Simulation summary

With SevenNet-0+D3(BJ) (machine-learned potential), we obtain for zinc blende GaP an average volume per atom of 20 Å³/atom. As measured, it has a volume of 20.24 Å³/atom (diffraction). Calculations on NbTiSrBaO₆ [F4̄3m] with PBEsol yield an average volume per atom of 13 Å³/atom. With MACE-MPA-0 (machine-learned potential), we obtain for Al₂PAs [Pmn2₁] an average volume per atom of 22 Å³/atom. Calculations on SiGe3 [P-4m2] with PET-OMAD-S (machine-learned potential) yield an average volume per atom of 22 Å³/atom. Calculations on SiC [P6̄m2] with MEAM (force field) yield an average volume per atom of 10 Å³/atom. As measured, SiC (R3m) has a volume of 10.33 Å³/atom (diffraction). Calculations on HfSnO4 [P-4m2] with SevenNet-l3i5 (machine-learned potential) yield an average volume per atom of 12 Å³/atom. Calculations on Sr2TiSnO6 [I4/m] with MACE-MPA-0 (machine-learned potential) yield an average volume per atom of 13 Å³/atom. With LDA, we obtain for GaAl₅NP₂As₃ [Cm] an average volume per atom of 19 Å³/atom. With PBE, we obtain for matlockite-type SrFCl [P4/nmm] an average volume per atom of 20 Å³/atom. Experimentally, it has a volume of 19.74 Å³/atom (diffraction). Calculations on Pt₃Pd₃Si₂Ge [Pm] with PET-OMat-S (machine-learned potential) yield an average volume per atom of 15 Å³/atom. Calculations on PbCs₂O₃ [Cmcm] with SevenNet-0 (machine-learned potential) yield an average volume per atom of 24 Å³/atom. With LDA, we obtain for diamond cubic Si [Fd-3m] an average volume per atom of 20 Å³/atom. In the lab, it shows a volume of 20.02 Å³/atom (diffraction). With PET-OMAD-S (machine-learned potential), we obtain for CuPt-ordered Ga₂AsSb [R3m] an average volume per atom of 26 Å³/atom. With PET-OMat-S (machine-learned potential), we obtain for CoCuLaGe₂ [I4̄m2] an average volume per atom of 18 Å³/atom. With PBEsol, we obtain for orthorhombic antiperovskite Ca₃NAs an average volume per atom of 21 Å³/atom. Experimentally, Ca3NAs (Pnma) has a volume of 21.54 Å³/atom (diffraction). Calculations on TiZr₂HfO₈ [I4̄] with PBEsol yield an average volume per atom of 11 Å³/atom. With r2SCAN, we obtain for PdHfSi [Pnma] an average volume per atom of 16 Å³/atom. In the lab, PdHfSi (Pnma) shows a volume of 16.05 Å³/atom (diffraction). With MACE-MPA-0 (machine-learned potential), we obtain for BiSrBaSb₅ [P4/mmm] an average volume per atom of 31 Å³/atom. With PBE, we obtain for Pb₂MgCa₂Sr [Pmn2₁] an average volume per atom of 35 Å³/atom. Calculations on Bi₃SbTe₆ [Cm] with PBE+D3(BJ) yield an average volume per atom of 33 Å³/atom. Calculations on Cr₃NbTa₂N₆ [P31m] with r2SCAN yield an average volume per atom of 12 Å³/atom. Calculations on SnSiGe₂ [P3m1] with PET-MAD-S 1.6 (machine-learned potential) yield an average volume per atom of 25 Å³/atom. With PBE+D3(BJ), we obtain for Al3GaP4 [P-43m] an average volume per atom of 20 Å³/atom. With PBEsol, we obtain for Sn₂ZnMgO₆ [R3] an average volume per atom of 11 Å³/atom.